{"formula": "KNaSi8", "sg": "P21/c", "xc": "HSE06 hybrid DFT", "calculated minimum direct band gap [eV]": 0.37}
{"formula": "BaSrSiO4", "sg": "P3m1", "xc": "HSE06 hybrid DFT", "calculated minimum direct band gap [eV]": 5.92}
{"formula": "CsCoWCl6", "sg": "Pmma", "xc": "r2SCAN+U+rVV10", "calculated minimum direct band gap [eV]": 2.70}
{"formula": "Na2GeO3", "sg": "Cmc21", "measured": "density = 3.31 g/cm³ (295 K)", "xc": "r2SCANh", "calculated minimum direct band gap [eV]": 4.97, "mass density [g/cm^3]": 3.38}
{"formula": "Ra3PdSe5", "sg": "P21/m", "xc": "HSE06 hybrid DFT", "calculated minimum direct band gap [eV]": 1.69}
{"formula": "Na2HfSe3", "sg": "C2/m", "xc": "HSE06 hybrid DFT", "calculated minimum direct band gap [eV]": 2.56}
{"formula": "TlBO2", "sg": "P21", "xc": "HSE06 hybrid DFT", "calculated minimum direct band gap [eV]": 4.11}
{"formula": "KBBF (KBe2(BO3)F2)", "measured": "optical gap = 8.43 eV (UV absorption edge), density = 2.4 g/cm³ (single crystal)", "xc": "HSE06 hybrid DFT", "calculated minimum direct band gap [eV]": 7.86, "mass density [g/cm^3]": 2.35, "energy relative to the most stable decomposition products [meV per atom]": -35}
{"formula": "Bi4S3", "sg": "R3m", "xc": "HSE06 hybrid DFT", "calculated minimum direct band gap [eV]": 1.64}
{"formula": "Li5ON", "sg": "P3m1", "xc": "HSE06 hybrid DFT", "calculated minimum direct band gap [eV]": 2.99}
{"formula": "LiGaO2", "sg": "I-42d", "measured": "LiGaO2 (Pna21): band gap = 5.2 eV; LiGaO2 (phase not stated): density = 4187 kg/m³ (single crystal, orthorhombic 2mm)", "xc": "r2SCANh", "calculated minimum direct band gap [eV]": 4.88, "mass density [g/cm^3]": 4.24, "energy relative to the most stable decomposition products [meV per atom]": 18}
{"formula": "AgBiTe2", "sg": "R-3m", "measured": "AgBiTe2 (rocksalt (B1), Fm-3m): band gap = 0.3 eV", "xc": "HSE06 hybrid DFT", "calculated minimum direct band gap [eV]": 1.31}